DFT results

1T-SnSe2 in P-3m1
functional: r²SCAN+rVV10
lattice thermal conductivity along a at 300 K by the Boltzmann equation in r2SCAN: 9.68 W/(m K)
lattice thermal conductivity along b at 300 K by the Boltzmann equation in r2SCAN: 9.68 W/(m K)
lattice thermal conductivity along c at 300 K by the Boltzmann equation in r2SCAN: 1.50 W/(m K)
free path beyond which half of the heat is carried at 300 K by the Boltzmann equation in r2SCAN: 31.4 nm
mean lattice thermal conductivity with one isotope of each element at 300 K by the Boltzmann equation in r2SCAN: 7.09 W/(m K)
share of the heat-carrying phonons' scattering that is by four-phonon collisions at 300 K by the Boltzmann equation in r2SCAN: 4.9 %
experiment: thermal conductivity = 6.9 W/(m K) (single crystal, in the basal plane, 300 K, laser flash), thermal conductivity = 0.9 W/(m K) (single crystal, along c, 300 K, laser flash)

SnGe₄Te₄Se in R3m
functional: r²SCAN+rVV10
lattice thermal conductivity along a at 300 K by the Boltzmann equation in r2SCAN: 2.95 W/(m K)
lattice thermal conductivity along b at 300 K by the Boltzmann equation in r2SCAN: 2.95 W/(m K)
lattice thermal conductivity along c at 300 K by the Boltzmann equation in r2SCAN: 1.51 W/(m K)
free path beyond which half of the heat is carried at 300 K by the Boltzmann equation in r2SCAN: 10.5 nm
mean lattice thermal conductivity with one isotope of each element at 300 K by the Boltzmann equation in r2SCAN: 2.52 W/(m K)
share of the heat-carrying phonons' scattering that is by four-phonon collisions at 300 K by the Boltzmann equation in r2SCAN: 14.0 %

AgGaTeSe in Cc
functional: r²SCAN+rVV10
lattice thermal conductivity along a at 300 K by the Boltzmann equation in r2SCAN: 0.98 W/(m K)
lattice thermal conductivity along b at 300 K by the Boltzmann equation in r2SCAN: 0.92 W/(m K)
lattice thermal conductivity along c at 300 K by the Boltzmann equation in r2SCAN: 0.98 W/(m K)
free path beyond which half of the heat is carried at 300 K by the Boltzmann equation in r2SCAN: 14.8 nm
mean lattice thermal conductivity with one isotope of each element at 300 K by the Boltzmann equation in r2SCAN: 0.95 W/(m K)
share of the heat-carrying phonons' scattering that is by four-phonon collisions at 300 K by the Boltzmann equation in r2SCAN: 25.3 %

HgAl₂Te₄ in I4̄
functional: r²SCAN
lattice thermal conductivity along a at 300 K by the Boltzmann equation in r2SCAN: 1.87 W/(m K)
lattice thermal conductivity along b at 300 K by the Boltzmann equation in r2SCAN: 1.87 W/(m K)
lattice thermal conductivity along c at 300 K by the Boltzmann equation in r2SCAN: 1.81 W/(m K)
free path beyond which half of the heat is carried at 300 K by the Boltzmann equation in r2SCAN: 95.5 nm
mean lattice thermal conductivity with one isotope of each element at 300 K by the Boltzmann equation in r2SCAN: 1.87 W/(m K)
share of the heat-carrying phonons' scattering that is by four-phonon collisions at 300 K by the Boltzmann equation in r2SCAN: 13.0 %

CuGa₅Te₈ in P4̄2m
functional: r²SCAN
lattice thermal conductivity along a at 300 K by the Boltzmann equation in r2SCAN: 5.05 W/(m K)
lattice thermal conductivity along b at 300 K by the Boltzmann equation in r2SCAN: 5.05 W/(m K)
lattice thermal conductivity along c at 300 K by the Boltzmann equation in r2SCAN: 4.03 W/(m K)
free path beyond which half of the heat is carried at 300 K by the Boltzmann equation in r2SCAN: 85.3 nm
mean lattice thermal conductivity with one isotope of each element at 300 K by the Boltzmann equation in r2SCAN: 4.80 W/(m K)
share of the heat-carrying phonons' scattering that is by four-phonon collisions at 300 K by the Boltzmann equation in r2SCAN: 8.3 %

Al₂Te₃ (dialuminum tritelluride) in Cc
functional: r²SCAN
lattice thermal conductivity along a at 300 K by the Boltzmann equation in r2SCAN: 3.10 W/(m K)
lattice thermal conductivity along b at 300 K by the Boltzmann equation in r2SCAN: 2.68 W/(m K)
lattice thermal conductivity along c at 300 K by the Boltzmann equation in r2SCAN: 4.23 W/(m K)
free path beyond which half of the heat is carried at 300 K by the Boltzmann equation in r2SCAN: 72.8 nm
mean lattice thermal conductivity with one isotope of each element at 300 K by the Boltzmann equation in r2SCAN: 3.35 W/(m K)
share of the heat-carrying phonons' scattering that is by four-phonon collisions at 300 K by the Boltzmann equation in r2SCAN: 11.8 %

Eu₂AsI in R3̄m
functional: r²SCAN
remark: without scattering by electrons or spins
lattice thermal conductivity along a at 300 K by the Boltzmann equation in r2SCAN: 3.80 W/(m K)
lattice thermal conductivity along b at 300 K by the Boltzmann equation in r2SCAN: 3.80 W/(m K)
lattice thermal conductivity along c at 300 K by the Boltzmann equation in r2SCAN: 1.94 W/(m K)
mean lattice thermal conductivity with one isotope of each element at 300 K by the Boltzmann equation in r2SCAN: 3.19 W/(m K)
lattice thermal conductivity in its best direction at 300 K by the Boltzmann equation in r2SCAN: 3.80 W/(m K)

KLaTe2 in R-3m
functional: r²SCAN
lattice thermal conductivity along a at 300 K by the Boltzmann equation in r2SCAN: 3.22 W/(m K)
lattice thermal conductivity along b at 300 K by the Boltzmann equation in r2SCAN: 3.22 W/(m K)
lattice thermal conductivity along c at 300 K by the Boltzmann equation in r2SCAN: 1.42 W/(m K)
free path beyond which half of the heat is carried at 300 K by the Boltzmann equation in r2SCAN: 21.3 nm
mean lattice thermal conductivity with one isotope of each element at 300 K by the Boltzmann equation in r2SCAN: 2.66 W/(m K)
share of the heat-carrying phonons' scattering that is by four-phonon collisions at 300 K by the Boltzmann equation in r2SCAN: 14.3 %